Computed values

compound, symmetry, system, theory, remark, result, experiment
Zr5Ge3N, P63/mcm, "substitutional boron on the nitrogen site (BN), substitution level 1/4", optB88-vdW, doubtful: it includes the strain energy of another functional's geometry, substitution energy 2.86 eV, -
MgHgCd6S4Se4, Pm, -, HSE06, -, formation energy from the elements -0.77 eV/atom, -
InTe (indium monotelluride), R-3m, "ultrathin sheet, 2 layers thick", rVV10, -, theoretical lowest direct band-gap energy E_dir 0.733 eV, "InTe (P63/mmc): band gap = 1.8 eV (film, 2 layers, scanning tunnelling spectroscopy)"
TiOsRuSi, F-43m, -, RPA@r2SCAN, -, "E_mix (ref. TiRu2Si and TiOs2Si, both Fm-3m) -12.35 meV/atom", -
VNbO4, Cmm2, "(100) facet, thickness t = 9.9 Å", BEEF-vdW, -, density of states within about 0.2 eV of the Fermi energy 0.376 states/eV per atom; degree of spin polarisation around E_F 44.00 %; maximum local spin moment 1.913 μB, -
CuAg3Al4O8, R-3m, -, r2SCAN, -, formation energy from the elements -2.20 eV/atom, -
ordered Mg0.75Zn0.25O, P4/nmm, "(100) facet, thickness t = 6.0 Å", HSE06, -, surface energy 2.08 J m⁻², -
A15 V3Pd, -, "substitutional ruthenium on the vanadium site (Ru_V), substitution level 1/24", PBEsol, -, density of states within about 0.4 eV of the Fermi energy 1.296 states/eV per atom, -
MgFeAlO4, Imma, -, PET-OMat-S (machine-learned potential), not the ground state, cell volume per atom 10.2 Å3/atom, -
Bi4Si3O12 (bismuth orthosilicate), I-43d, -, rSCAN, -, theoretical largest spacing between adjacent energy levels near the Fermi level 4.562 eV; theoretical energy gap between occupied and unoccupied states 4.562 eV, "optical gap = 4.35 eV (single crystal, transmission cut-off wavelength)"
Ag3CuIn, Pnma, "(100) surface, 7.0 Å film", HSE06, doubtful: it includes the strain energy of another functional's geometry, surface energy 0.97 J m⁻², -
Pt3SSe2Te3, Cm, -, HSE06, -, density of states within about 0.4 eV of the Fermi energy 0.192 states/eV per atom, -